## MgNiSi3 (space group Cmmm, orthorhombic)
r²SCAN results
net magnetic moment: 0.00 μB per atom

## Al3Hf4 (space group P6/mmm, hexagonal)
r²SCAN results
net magnetic moment: 0.00 μB per atom

## CuIr (space group P4/nmm, tetragonal)
r²SCAN results
net magnetic moment: 0.00 μB per atom

## Ba3In2O9W (space group P-3m1, trigonal)
HSE results
net magnetic moment: 0.00 μB per atom

## K2SnTe2 (space group Cmc2_1, orthorhombic)
r2SCAN+rVV10 results
net magnetic moment: 0.00 μB per atom

## InRhSc2 (space group P4/mmm, tetragonal)
r²SCAN results
net magnetic moment: 0.00 μB per atom

## MnNb4S8 (space group P6_3/mmc, hexagonal)
r²SCAN results
net magnetic moment: 0.29 μB per atom
observed: saturation moment per atom = 0.3231 μB (2H-NbS2 intercalate with 2a x 2a Mn superstructure, single crystal, 2 K, SQUID-VSM magnetometry)

## GaGe24Sc4V23 (space group C2, monoclinic)
r²SCAN results
net magnetic moment: 0.01 μB per atom

## MgMn2O4 (space group I41/amd)
r²SCAN results
net magnetic moment: 0.00 μB per atom
observed: MgMn2O4 (phase not stated): saturation moment per atom = 0.029 μB (4.2 K, approximate)

## wallisite As2CuPbS5Tl
r2SCAN+rVV10 results
net magnetic moment: 0.00 μB per atom

## FTi2 (space group R-3m, rhombohedral)
r²SCAN results
remark: the magnetic order is undecided
net magnetic moment: 0.00 μB per atom

## C2CsO6Pr (space group P-1, triclinic)
r2SCAN+rVV10 results
remark: 4f moments left out
net magnetic moment: 0.00 μB per atom

## kesterite Cu2SiTe4Zn
HSE06+D3 results
net magnetic moment: 0.00 μB per atom

## LaPt5 (space group P6/mmm, hexagonal)
r²SCAN results
net magnetic moment: 0.00 μB per atom

## Ti2Ga5 (space group P4/mbm)
r²SCAN results
remark: the magnetic order is undecided
net magnetic moment: 0.00 μB per atom

## RuSeTe (space group P2_13, cubic)
r2SCAN+rVV10 results
net magnetic moment: 0.00 μB per atom

## GdRh (space group Pm-3m, cubic)
r²SCAN results
net magnetic moment: 3.48 μB per atom
observed: GdRh (phase not stated): saturation moment per atom = 3.3 μB (4.2 K)

## Ba3CdNb2O9 (space group P-3m1, trigonal)
r²SCAN results
net magnetic moment: 0.00 μB per atom

## Sr8Ca18MgO27 (space group R-3m)
r²SCAN results
net magnetic moment: 0.00 μB per atom

## HfMgO3 (space group R3c, rhombohedral)
PBE0 results
net magnetic moment: 0.00 μB per atom

## C3Hf4Pd (space group R-3m, rhombohedral)
r²SCAN results
net magnetic moment: 0.00 μB per atom

## Al7GaH48Li8Rb16 (space group C2/m, monoclinic)
r2SCANh results
net magnetic moment: 0.00 μB per atom

## Ca2Ir3Mn (space group R-3m, rhombohedral)
r²SCAN results
net magnetic moment: 0.00 μB per atom

## Ag4Si (space group I4/m)
r²SCAN results
net magnetic moment: 0.00 μB per atom

## CaHf2P3 (space group P-3m1, trigonal)
r²SCAN results
net magnetic moment: 0.00 μB per atom

## LiPdTe (space group F-43m, cubic)
r²SCAN results
net magnetic moment: 0.00 μB per atom

## Sc2InSe (space group P63/mmc)
r²SCAN results
net magnetic moment: 0.00 μB per atom

## PdGe15Te8Se8 (space group P1)
r²SCAN results
net magnetic moment: 0.00 μB per atom

## PuCuAl (space group P-62m)
r²SCAN results
net magnetic moment: 0.00 μB per atom

## Co3DyFeGa (space group P2/m, monoclinic)
r²SCAN results
remark: 4f moments left out
net magnetic moment: 0.00 μB per atom

## cubic F2Hg
r2SCAN+rVV10 results
net magnetic moment: 0.00 μB per atom

## Mo3RbS3 (space group P6_3/m, hexagonal)
GGA-PBEsol results
net magnetic moment: 0.00 μB per atom